Simulation summary

Pb2ZrSnO6 in Pm / DFT (r2SCAN) / average electron effective mass 0.42 m₀
InAlPAs in Pmm2, P = 3 GPa / GLLB-SC / calculated lowest direct bandgap 2.319 eV
In$_4$AlP$_3$As$_2$ in Imm2 / PET-OMAD-S (machine-learned potential) / ΔE$_f$ -0.26 eV/atom
NaUN$_4$ in R-3m / hybrid DFT (HSE06) / mean density of states in a window of roughly ±0.2 eV centred on E$_F$ 0.462 states/eV per atom
SiO$_2$ in P6$_2$22, uniaxial strain ε = -0.8% along [0001] / PET-OMat-S+D3(BJ) (machine-learned potential) / mean atomic volume 13.8 Å^3/atom [experimental value: unstrained SiO2 (P6222): volume 13.23 Å³/atom (diffraction)]
In$_3$GaTa$_4$O$_{16}$ in C2, keeping the In$_3$GaV$_4$O$_{16}$ lattice / hybrid DFT (HSE06) / calculated lowest direct bandgap 5.875 eV
Rb$_2$SiF$_6$ in Fm-3m / GW (G₀W₀@PBE) / calculated band gap E$_g$ 11.45 eV
ReF$_6$ in R-3, keeping the MnF$_6$ lattice / DFT (PBEsol) / calculated band gap E$_g$ 0.00 eV
ordered W$_{0.5}$Mo$_{0.5}$S$_2$ in P-6m2 / HSE12s / calculated band gap E$_g$ 1.36 eV [experimental value: W0.5Mo0.5S2 (alloy, P63/mmc): band gap 1.4 eV (photoluminescence at ambient conditions)]
Sc$_5$PdAl$_4$ in P4/mmm / DFT (PBEsol) / lowest ω$_{opt}$(Γ) (< 0 if imaginary) 78.10 cm⁻¹
SrI$_2$ in P6$_3$/mmc / hybrid DFT (HSE06) / calculated lowest direct bandgap 3.042 eV
Cd3Zn3S4Se2 in C2/m / MACE-MPA-0+D3(BJ) (machine-learned potential) / shear modulus (VRH average) 27.81 GPa / VRH-averaged elastic modulus E 74.17 GPa / isotropic Poisson ratio (VRH) 0.334 / longitudinal sound speed in the polycrystalline material 4.301 km/s / S-wave velocity of the polycrystalline material 2.150 km/s / Debye temperature Θ$_D$ from the average sound velocity 269.8 K
Pb2HgS2Cl2 in C2/m, +3% biaxial strain in the (001) plane / DFT (PBEsol) (remark: doubtful: it relaxed to a cell whose proportions differ from the given one's by over 8%) / calculated band gap E$_g$ 1.84 eV
Ir$_2$Ni$_2$Cu$_2$AlGa$_5$ in I4mm / DFT (r2SCAN) / mean density of states in a window of roughly ±0.4 eV centred on E$_F$ 0.290 states/eV per atom
Ge$_2$Sn$_3$C$_3$ in Pm / LAK / mean density of states in a window of roughly ±0.2 eV centred on E$_F$ 0.032 states/eV per atom
GeTi$_2$C$_2$Sn in I-4m2, keeping the GeSi$_2$C$_2$Sn lattice / DFT (r2SCAN) / average distance from each atom to its closest neighbor 2.081 Å / mean distance d$_{avg}$ of the 2 nearest atoms from the Ti site 1.993 Å
C$_2$H$_7$N$_3$O$_2$ in P-1, P = 3 GPa / rVV10 / average electron effective mass 2.97 m₀
Mg$_3$YTe$_4$ in Cmmm / optPBE-vdW / mean density of states in a window of roughly ±0.2 eV centred on E$_F$ 0.407 states/eV per atom
BaCa$_5$O$_6$ in C2/m / MACE-MPA-0 (machine-learned potential) (remark: without LO-TO splitting) / top zone-centre optical mode 455 cm⁻¹
Ag2PbSnO4 in P-6m2 / hybrid DFT (HSE06) / calculated lowest direct bandgap 1.180 eV
Ba$_2$IrO$_6$ in Fm-3m / DFT (PBEsol) / mean density of states in a window of roughly ±0.2 eV centred on E$_F$ 0.590 states/eV per atom
Ir$_3$Si in I4/mcm / vdW-DF-C09 / mean density of states in a window of roughly ±0.2 eV centred on E$_F$ 0.586 states/eV per atom
TaNi$_4$Al$_5$ in P4/mmm / DFT (PBEsol) / elastic constant C$_{33}$ 225.3 GPa / elastic constant C$_{44}$ 127.1 GPa / isotropic Poisson ratio (VRH) 0.289 / longitudinal sound speed in the polycrystalline material 6.270 km/s / S-wave velocity of the polycrystalline material 3.413 km/s / Debye temperature Θ$_D$ from the average sound velocity 486.9 K
Co$_3$Al$_2$ in R-3m, uniaxial strain ε = -0.8% along [0001] / DFT (r2SCAN) / strain averaged over the two transverse directions 0.093 %